Within EAM (force field), L12 Ni3Fe (Pm-3m) (-0.5% uniaxial strain along [001]) is found to have a cell volume per atom of 10.4 Å3/atom. In the lab, unstrained Ni3Fe (Pm-3m) shows a volume of 11.14 Å³/atom (diffraction).
Within SCAN, InGaAl2P4 (Cm, no. 8) ((001) plane strained biaxially by -4.5%) is found to have a calculated lowest direct band-gap energy E_dir of 1.729 eV.
WAs2 (C2/m, no. 12) ((010) biaxial strain, ε∥ = -2.4%, ε⊥ = 0) was studied in DFT (PBE) (remark: doubtful), where its energy relative to the unstrained structure equals 26.01 meV per atom.
SnSi7 (Cm, no. 8) was studied in DFT (PBEsol), where its cell length a equals 14.63 Å, its cell parameter along the b axis equals 3.919 Å, its length of lattice vector c equals 6.798 Å, its D_calc equals 3.028 g/cm3, its average distance from each atom to its closest neighbor equals 2.379 Å and its lattice parameter β (conventional cell) equals 117.5 °.